trigonal ordered Mg0.25Zn0.75O (P3m1, no. 156), uniaxially strained by +3% along [0001]
functional: GW (G0W0@PBEsol)
calculated energy gap: 2.42 eV
experiment: Mg0.25Zn0.75O (alloy, wurtzite, P63mc): band gap = 3.8 eV (film, 300 K, optical absorption)